Simulation summary

With GGA-PBEsol, we obtain for tetragonal lead(IV) sulfide [I4/mcm] a V/N of 23 A^3/atom.

With r2SCAN+D3(BJ), we obtain for hexagonal lithium iodide [P63/mmc] a V/N of 26 A^3/atom. Measurements on LiI (Fm-3m) find a volume of 27.00 Å³/atom (diffraction).

With rev-vdW-DF2, we obtain for hexagonal arsenic pentachloride [P63/mmc] a V/N of 28 A^3/atom.

Calculations on triclinic C4H6N4O3S2 [P-1] with r2SCAN+D3(BJ) yield a V/N of 10 A^3/atom. Measurements on C4H6N4O3S2 (P-1) find a volume of 10.81 Å³/atom (100 K, diffraction).

Calculations on tetragonal Ti2CoSi2 [P4/mbm] with HSE12+SOC yield a V/N of 13 A^3/atom.

With r²SCAN, we obtain for tetragonal EuFCl [P4/nmm] (ε_[001] = +1%, uniaxial) a V/N of 19 A^3/atom.

With GGA-PBEsol, we obtain for Mo3Co4Ni5 [P4/mmm] a V/N of 11 A^3/atom.

Calculations on YbAs [Fm-3m] with r²SCAN yield a V/N of 24 A^3/atom. Measurements on it find a volume of 23.12 Å³/atom (diffraction).